DFT results

[hybrid DFT (HSE06)] RbLiPb2S3 (Cm): heat of formation = -0.85 eV atom⁻¹
[AM05] TaTiPt10 (C2/m) (remark: doubtful: it includes the strain energy of another functional's geometry): heat of formation = -0.57 eV atom⁻¹
[DFT (PBEsol)] Ca2Cu2ZnO2S2 (I4/mmm): bulk elastic modulus = 97 GPa
[DSH] molybdite (molybdenum(VI) oxide), under biaxial strain of -0.8% in the (100) plane: computed direct gap E_g,dir = 4.771 eV [experiment: MoO3 (orthorhombic alpha-MoO3, Pnma): smallest direct gap 3.2 eV (nanostructure, diffuse reflectance spectroscopy)]